Simulation summary

Q: What does RS-DDH give for C2N2O6S2 (space group C2/c)?
A: The calculated min. direct gap is 7.210 eV.

Q: What does DFT-r2SCAN give for Sr2W3O8 (space group C2/m) (-1.2% biaxial strain in the (010) plane)?
A: The density of states N(E) averaged over approximately EF ± 0.4 eV is 0.120 states/eV per atom, the strain energy Es is 4.051 meV per atom and the mean in-plane stress σ∥ (positive = tensile) is -3.769 GPa.

Q: What does DFT-r2SCAN give for W2Ru5 (space group R-3m)?
A: The V/N is 14.3 Å3/atom.

Q: What does HSE06+D3(BJ) give for C16F8I2 (space group P2_1/c) (at 8 GPa)?
A: The calculated energy band gap is 2.58 eV.

Q: What does GLLB-SC give for C2H6N10O2 (space group P-1) (at 1.5 GPa) (remark: doubtful)?
A: The reciprocal of the direction-averaged inverse hole effective mass is 3.421 m_0.

Q: What does MACE-MPA-0 (machine-learned potential) give for BaSnZr2O6 (space group Amm2)?
A: The heat of formation is -2.96 eV atom⁻¹.

Q: What does PBEsol+DMFT give for Sc3CoGa3Ge2 (space group P-62m)?
A: The largest lasting magnetic moment of any d shell in the paramagnetic regime is 0.091 Bohr magnetons, the max. d-shell μ_inst is 1.388 Bohr magnetons and the mass enhancement m*/m is 1.066.

Q: What does PET-OMat-S (machine-learned potential) give for LuScSi2 (space group Amm2)?
A: The modulus of rigidity (Hill average) is 64.36 GPa, the polycrystalline Young's modulus (Hill) is 158.7 GPa, the isotropic Poisson ratio (VRH) is 0.233, the longitudinal wave velocity of the polycrystalline aggregate is 5.572 km/s, the aggregate shear-wave velocity VS is 3.288 km/s and the Debye temperature from elastic constants is 404.7 K.

Q: What does DFT-PBEsol give for Fe3Sn (space group P6_3/mmc) (-0.5% uniaxial strain along [1-100])?
A: The density of states N(E) averaged over approximately EF ± 0.2 eV is 0.657 states/eV per atom, the spin polarisation near the Fermi level is -8.67 %, the largest on-site spin moment is 2.240 Bohr magnetons, the strain energy Es is 0.133 meV per atom and the stress along the uniaxial loading direction (positive for tension) is -0.783 GPa.
In the lab, unstrained Fe3Sn (P63/mmc) shows an ordered moment of 2.27 μB (single crystal, for Fe, 2 K, SQUID saturation magnetisation per Fe).

Q: What does DFT (LDA) give for W3MoGe2Si6 (space group Pm) (+2% uniaxial strain along [010])?
A: The density of states N(E) averaged over approximately EF ± 0.4 eV is 0.164 states/eV per atom.

Q: What does DFT-HSE06 give for ZrMoSe4 (space group P2/m)?
A: The calculated energy band gap is 0.00 eV.

Q: What does DFT-r2SCAN give for Cs2KYBr6 (space group P4/mmm) (P4/mmm order with 33% unlike pairs)?
A: The V/N is 41.1 Å3/atom.